Formula, Symmetry, System, measured, Theory, Result
HfO2, P42/nmc, -, HfO2 (P21/c): volume = 11.53 Å³/atom (diffraction), WC, cell volume per atom 11 Å3/atom
tetragonal ordered Ba₀.₂₅Sr₀.₇₅VO₃, "P4/mmm, #123", -, -, PBE+U, cell volume per atom 12 Å3/atom
monoclinic CdMnS₂, "Cm, #8", -, -, PET-OMat-S+D3(BJ) (machine-learned potential), GH 14.31 GPa; VRH Young's modulus 39.79 GPa
tetragonal Cd₂SnSe₂Te, "I4/mmm, #139", -, -, PET-OMat-S (machine-learned potential), cell volume per atom 27 Å3/atom
wurtzite MgTe, P63mc, "+2.4% biaxial strain in the (11-20) plane, other dimensions held", "unstrained MgTe (β, wurtzite, P63mc): band gap = 3.49 eV (direct)", r²SCAN+rVV10, computed bandgap energy 2.8 eV
orthorhombic ZnGeN₂, "Pna2₁, #33", "biaxially strained by +3% in the (001) plane, cell otherwise fixed", unstrained ZnGeN2 (Pna21): band gap = 3.42 eV (powder), DFT-PBEsol, computed direct band gap 1.464 eV
CoCu, P-6m2, -, -, PET-OMat-S (machine-learned potential), lowest zone-center optical phonon frequency (negative if imaginary) 110.7 cm-1
tetragonal Cu₂FeSnSe₄, "I4̄2m, #121", -, -, DFT-PBEsol, mean density of states in a window of roughly ±0.4 eV centred on EF 0.413 states/eV per atom; largest atomic spin magnetic moment 2.908 Bohr magnetons